| Formula | Space group | System | Method | Result | experiment |
|---|---|---|---|---|---|
| AgGaO2 | Pna21 | (100) surface, 5.5 Å film | GGA-PBEsol | computed lowest direct bandgap 1.104 eV | bulk AgGaO2 (Pna21): band gap = 2.19 eV (powder) |
| Au4CuSn3 | P-6m2, No. 187 | neutral Cu on the Sn site (site 1 of 2), 32-atom supercell | r²SCAN | average outward breathing displacement of the defect's nearest neighbours -0.281 angstrom; maximum change in position of a host atom 0.715 angstrom | - |